We ran HSE06@PBE on Ga2PAs (space group P3m1) (+4.5% biaxial strain in the (0001) plane, other dimensions held) and found that its calculated electronic band gap is 0.9 eV. Experimentally, unstrained Ga2PAs (alloy, F-43m) has a band gap of 2.0 eV (300 K).
We ran PBEsol+D3(BJ) on Zn₂Cl₃Br (space group P6̄m2) and found that its calculated electronic band gap is 0.7 eV.
When YLuO₃ (space group P3m1) is calculated with hybrid DFT (HSE06), the calculated electronic band gap is 5.8 eV.
When ScTaInC (space group P3m1) (P3m1 order with 33% unlike pairs) is calculated with DFT (LDA), the calculated electronic band gap is 0.0 eV.
When Ag₂Li₂Ta₃NbO₁₂ (space group R3) is calculated with HSE06@PBE, the calculated electronic band gap is 4.1 eV.
When WMoN₂ (space group Pmm2) (+0.75% uniaxial strain along [100]) is calculated with LAK, the calculated electronic band gap is 0.0 eV.
We ran DFT (PBE) on SiGe₅N₈ (space group Cc) (-0.8% biaxial strain in the (001) plane) and found that its calculated electronic band gap is 3.0 eV.
When Y₂CdS₄ (space group Fd3̄m) (at 1.5 GPa) is calculated with TASK, the calculated electronic band gap is 2.1 eV.
We ran hybrid DFT (HSE06) on Ba₂PbTiO₆ (space group Fm3̄m) and found that its calculated electronic band gap is 2.6 eV.
We ran GLLB-SC on cubic CdS (space group F4̄3m) (-1.5% biaxial strain in the (110) plane, other dimensions held) and found that its calculated electronic band gap is 2.4 eV. As measured, unstrained CdS (sphalerite, F-43m) has a band gap of 2.42 eV (298 K).
We ran HSE06@PBE on an atomically thin sheet of Cd₃ZnBr₈ (on the lattice of Cd3ZnCl8) and found that its calculated electronic band gap is 4.7 eV.
When tetragonal perovskite SrZrO₃ is calculated with SCAN, the calculated electronic band gap is 4.1 eV.
We ran PBE+D3(BJ) on YAl3B4N8 (space group Pmm2) and found that its calculated electronic band gap is 0.0 eV.
We ran DFT (PBEsol) on GeSi₃ (space group Pmma) and found that its calculated electronic band gap is 0.4 eV.
We ran DFT (PBE) on InGaTeSe (space group P2/m) (+1.6% uniaxial strain along [001], other dimensions held) and found that its calculated electronic band gap is 0.0 eV.
We ran DFT (PBE) on CrMnPSb (space group P3m1) (on the lattice of CrMnPAs) and found that its calculated electronic band gap is 0.0 eV.